| formula | symmetry | system | functional | result | expt. |
|---|---|---|---|---|---|
| La3LuO6(010) surface | Cm | t_film = 3.8 Å | DFT-PBE | E_vac − E_CBM 1.35 eV | - |
| Al3GaAs4 | P-43m | - | DFT-PBEsol | electron effective mass m* 0.14 mₑ | - |
| SrCaTiSnO6 | Pmmm | - | DFT-r2SCAN | V/N 12.5 Å³/atom | - |
| ordered Ga0.5Al0.5N | P3m1 | germanium dopant on a gallium site (Ge_Ga) (site 2 of 2), 1 out of 8 | DFT-PBEsol | a 3.158 Å; unit-cell edge length c 10.25 Å; average distance from the dopant site to its 4 nearest neighbors 1.927 Å; relative change in volume per atom 1.161 % | - |
| ordered HgS0.2Te0.8 | R3m | chlorine dopant on a tellurium site (Cl_Te) (site 3 of 4), dopant: Cl, 25% | TPSS | electronic density of states near the Fermi level (within about 0.4 eV) 0.245 states/eV per atom | - |
| Cd3SSe2 | R3 | - | MACE-MPA-0 (machine-learned potential) | V/N 28.9 Å³/atom | - |
| HfNb5N6 | P-6m2 | - | SevenNet-l3i5 (machine-learned potential) | c44 143.0 GPa; ν (Hill average) 0.292 | - |
| WO3 | Pm-3m | neutral hydrogen interstitial defect (H_i), supercell size: 32 atoms | revPBE | calculated E_gap (HOMO-LUMO) 0.074 eV | - |
| Pt3Ni5Si8 | Cm | neutral vacant nickel site (Va_Ni) (site 4 of 4), supercell size: 32 atoms | DFT-PBE | electronic density of states near the Fermi level (within about 0.4 eV) 0.301 states/eV per atom | - |
| PbSi11 | P3m1 | - | DFT-PBEsol | a 3.906 Å; unit-cell edge length c 19.34 Å | - |
| AlSb | P3m1 | neutral vacant aluminum site (Va_Al), +0.8% biaxial (0001) strain, 36-atom supercell, Al-rich conditions | PET-OMat-S (machine-learned potential) | formation energy 2.48 eV | - |
| Ta2O5 | Cmmm | nitrogen dopant on an oxygen site (N_O) (site 2 of 3), dopant: N, 10% | DFT-PBE | calculated widest DOS gap near the Fermi level E_F 0.872 eV; calculated E_gap (HOMO-LUMO) 0.000 eV | undoped Ta2O5 (Amm2): band gap 4.0 eV (powder, diffuse reflectance) |